DFT results

When Mo3Te2S2 (C2/m, No. 12) is calculated with r²SCAN, the average DOS within approximately ±0.2 eV of the Fermi level is 0.604 states/eV per atom.
We ran WC on CdHg2S2Se (R3m, No. 160) (-2.25% biaxial strain in the (0001) plane) and found that its theoretical band gap Eg is 0.00 eV.
We ran HSE on K2MnGeF6 (R-3) (spins parallel) and found that its theoretical band gap Eg is 4.09 eV.
When ordered Cd0.5Hg0.5Se0.5Te0.5 (P4/nmm, No. 129) is calculated with PET-MAD-S 1.6 (machine-learned potential), the compression modulus is 51 GPa.
When LiScPdGe (P4_222, No. 93) is calculated with PET-OMat-S (machine-learned potential), the volume per atom is 16.6 A^3/atom.
When Pd8AgAu (P2/m, No. 10) (on the lattice of Cu8AgAu) is calculated with PET-OMat-S (machine-learned potential), the G_VRH is 84.58 GPa, the E_VRH is 235.6 GPa, the VRH Poisson's ratio is 0.393, the aggregate compressional wave velocity VP is 5.748 km/s, the transverse sound velocity vt of the polycrystalline aggregate is 2.417 km/s and the Debye temperature from elastic constants is 343.8 K.
When Sr2TaO4 (I4/mmm) is calculated with WC, the average DOS within approximately ±0.2 eV of the Fermi level is 0.371 states/eV per atom.
As measured, unstrained TiTe2 (P-3m1) has a band gap of 0 eV (metallic, no gap). We ran r2SCAN+rVV10 on 1T-TiTe2 (P-3m1) (+1% uniaxial strain along [11-20], other dimensions held) and found that its theoretical band gap Eg is 0.00 eV.
We ran GW (G₀W₀@r2SCAN) on K2CaBr4 (I4/mmm, No. 139) and found that its theoretical band gap Eg is 6.53 eV.
We ran HSE on Ga5B3N7As (P3m1, No. 156) and found that its average DOS within approximately ±0.4 eV of the Fermi level is 0.053 states/eV per atom.
When 2H-TaS2 (P63/mmc) (-0.5% biaxial strain in the (0001) plane) is calculated with HSE06+D3(BJ), the average DOS within approximately ±0.2 eV of the Fermi level is 0.594 states/eV per atom, the strain-induced change in total energy is 0.810 meV atom⁻¹ and the ⟨σ∥⟩ (tension positive) is -1.517 GPa.
We ran GGA-PBEsol on Sc4SbTe3 (Pmm2) (remark: without LO-TO splitting) and found that its highest phonon wavenumber at q = 0 (without LO–TO splitting) is 239 cm-1.
When Sr3WO6 (C2/m, No. 12) (-1% biaxial strain in the (010) plane) is calculated with r²SCAN, the mh* (harmonic average over directions) is 2.734 m₀, the strain-induced change in total energy is 2.340 meV atom⁻¹ and the ⟨σ∥⟩ (tension positive) is -2.328 GPa.
We ran HSE on Sn3P4 (P-43m) (+1.6% biaxial strain in the (111) plane) and found that its theoretical Eg (direct) is 1.467 eV, its optical transition energy (median) is 4.458 eV, its strain-induced change in total energy is 4.436 meV atom⁻¹ and its ⟨σ∥⟩ (tension positive) is 1.749 GPa.
We ran HSE on Cu4Al5 (P-1, No. 2) and found that its ΔHf is -0.10 eV atom⁻¹.
When OsS2Cl12 (C2/m) (on the lattice of OsS2Br12) is calculated with HSE, the theoretical band gap Eg is 1.32 eV.
When Ca4HgTe4S (Immm, No. 71) is calculated with evGW0@r2SCAN, the theoretical band gap Eg is 1.14 eV.
We ran PET-OMAD-S+D3(BJ) (machine-learned potential) on ordered In0.4Ga0.6As0.4Sb0.6 (R3m, No. 160) (+0.8% biaxial strain in the (0001) plane) and found that its strain-induced change in total energy is 1.151 meV atom⁻¹ and its ⟨σ∥⟩ (tension positive) is 0.826 GPa.
We ran r²SCAN on Sr2LaRuO6 (P-1, No. 2) and found that its maximum local spin moment is 2.120 μ_B.
We ran GGA-PBEsol on ordered W0.75Mo0.25O3 (I4mm, No. 107) (remark: doubtful) and found that its electron band mass is 0.23 m₀.
When RuS2 (P6_3/mmc, No. 194) is calculated with rev-vdW-DF2, the average DOS within approximately ±0.2 eV of the Fermi level is 0.947 states/eV per atom, the G_VRH is 22.34 GPa, the E_VRH is 59.12 GPa, the relative energy (pyrite phase = 0) is 467.5 meV atom⁻¹ and the VRH Poisson's ratio is 0.323.
We ran rVV10 on C26H17I2NO4 (P-1) and found that its ΔHf is -0.19 eV atom⁻¹.
When SrTaNO2 (Ima2) (-1.5% biaxial strain in the (001) plane) is calculated with GGA-PBEsol, the strain-induced change in total energy is 8.666 meV atom⁻¹ and the ⟨σ∥⟩ (tension positive) is -6.854 GPa.
When W4S7Te (P3m1) is calculated with GFN1-xTB (tight binding), the electron band mass is 0.94 m₀.
When TiV3Co8 (P-4m2, No. 115) is calculated with r²SCAN, the magnetic moment per atom is 1.25 μB per atom.
We ran r²SCAN on Zn2STe (I-42d) and found that its density ρ is 5.083 g/cm³, its average distance from each atom to its closest neighbor is 2.429 angstrom, its unit cell dimension a is 5.751 angstrom, its c-axis length is 11.47 angstrom and its avg. NN distance at the Zn site (4 neighbors) is 2.495 angstrom.
We ran HSE on BiF3 (P6_3/mmc, No. 194) (at 5 GPa) and found that its volume strain εV is -3.598 %.
We ran GGA-PBEsol on α-Zn2V2O7 (remark: doubtful: it includes the strain energy of another functional's geometry) and found that its ΔHf is -2.15 eV atom⁻¹.
When PbMg5S6 (P3m1, No. 156) is calculated with LDA (remark: doubtful: it includes the strain energy of another functional's geometry), the ΔHf is -1.23 eV atom⁻¹.
We ran r²SCAN on an atomically thin sheet of ZrSnSe4 (-1% biaxial strain in its plane) and found that its average distance from each atom to its closest neighbor is 2.689 angstrom, its vertical distance between the top and bottom atoms is 3.188 angstrom, its d_min(Zr–first shell) is 2.687 angstrom and its distance from Zr to its farthest first-shell neighbor is 2.736 angstrom.
We ran GGA-PBEsol on Ag2SnTiTe4 (Fmm2, No. 42) and found that its ΔHf is -0.18 eV atom⁻¹.
When ZnAl2Se4 (chalcopyrite type, I-4) is measured, the density is 4.37 g/cm³. We ran r2SCAN+D3(BJ) on ZnAl2Se4 (R3m) and found that its density ρ is 4.569 g/cm³, its average distance from each atom to its closest neighbor is 2.414 angstrom, its unit cell dimension a is 3.825 angstrom, its c-axis length is 37.46 angstrom and its average distance from the Al site to its first coordination shell is 2.516 angstrom.